{"formula": "cubic BaBrI", "sg": "#216", "case": "pressurized to 2 GPa", "xc": "DFT (r2SCAN)", "calculated band gap E_g [eV]": 4.51, "measured": "BaBrI (Pnma) at ambient pressure: optical gap 5.3 eV (78 K)"}
{"formula": "cubic perovskite RbTaO3", "xc": "DFT-PBE", "calculated band gap E_g [eV]": 2.02}
{"formula": "LaBi2AlO6", "sg": "Pmn21", "xc": "hybrid DFT (HSE06)", "calculated band gap E_g [eV]": 3.07}
{"formula": "tetragonal Sr2ZrTiO6", "sg": "#87", "case": "+1% [001] uniaxial strain", "xc": "DFT (r2SCAN)", "calculated band gap E_g [eV]": 3.11}